| Crystal | Space group | Case | expt. | Functional | Remark | Result |
|---|---|---|---|---|---|---|
| 3R-tungsten diselenide | R3m, rhombohedral | - | WSe2 (2H, P63/mmc): smallest direct gap = 1.71 eV (77 K, A exciton transition energy, exciton binding not added) | LDA | - | computed smallest direct gap 1.730 eV |
| Hf2Ti3Rh | R-3m, rhombohedral | - | - | PBEsol | - | elastic constant C33 246.4 GPa; elastic constant C44 47.66 GPa; Drude plasma energy (mean over directions) 2.952 eV; Drude plasma energy (in the basal plane) 2.813 eV; Drude plasma energy (along c) 3.213 eV; resistivity times mean free path, ρλ (mean over directions) 13.87 10⁻¹⁶ Ω m² |
| 4H-SiC | P63mc | started as P63mc | SiC (R3m): volume = 10.33 Å³/atom (diffraction) | r2SCAN | - | volume 10.3 Å³ per atom |
| ScMoB2 | Amm2 | - | - | r2SCAN | - | lattice constant a 3.107 Å; lattice constant b 3.257 Å; lattice constant c 9.017 Å; density 5.915 g/cm³; mean distance to the nearest neighbour 2.098 Å |
| příbramite (CuSbSe2) | Pnma | - | - | DSH | - | computed smallest direct gap 1.309 eV |
| CsMg4PAs2 | P4/mmm, tetragonal | - | - | HISS | - | bulk modulus 30 GPa |
| K3ZnF6 | P-1, triclinic | (001) plane strained biaxially by -3% | - | r2SCAN | without LO-TO splitting | highest zone-center phonon 469 cm⁻¹ |
| Cu2ZnZrSe4 | I-42m | +3% shear strain between [001] and [100] | - | r2SCAN | - | energy relative to the unstrained cell 1.126 meV/atom; shear stress 0.525 GPa |
| CaMgTl2Br6 | R-3, rhombohedral | - | - | PBEsol | - | electron effective mass 0.52 electron masses |
| V2NbMoSi4 | Pmm2 | - | - | LDA | doubtful: it includes the strain energy of another functional's geometry | formation energy -0.35 eV per atom |
| zinc-blende ZnTe | - | - | electronic permittivity = 7.28 (sphalerite), refractive index = 2.76 (at 1240 nm, 298 K) | LDA | doubtful | mean electronic relative permittivity 9.158; long-wavelength refractive index (mean over directions) 3.026 |
| RuPtP | F-43m, cubic | - | - | PBEsol | - | bulk modulus 264 GPa |
| Ga2AlPSb2 | Imm2, orthorhombic | - | - | PET-OMAD-S (machine-learned potential) | - | shear modulus (Hill average) 30.88 GPa; Young's modulus (Hill average) 78.59 GPa; Poisson's ratio (Hill average) 0.273; Vickers hardness (empirical estimate) 4.663 GPa; longitudinal speed of sound in a polycrystal 4.550 km/s; transverse speed of sound in a polycrystal 2.544 km/s |
| SrAu4ZnIn | I-4m2 | - | - | SevenNet-l3i5 (machine-learned potential) | - | elastic constant C44 9.88 GPa; Poisson's ratio (Hill average) 0.428; longitudinal speed of sound in a polycrystal 2.822 km/s; transverse speed of sound in a polycrystal 1.003 km/s; elastic Debye temperature 122.9 K |
| CrCoPt2 | P4/mmm | - | - | PBEsol | doubtful | magnetic moment 0.28 μB per atom |
| Hf2GeS4Se2 | Cm, monoclinic | uniaxial strain ∥ [010]: -1.5%, transverse dimensions constant | - | HSE06+D3(BJ) | - | computed smallest direct gap 1.097 eV; energy relative to the unstrained cell 2.351 meV/atom; uniaxial stress, positive in tension -2.327 GPa |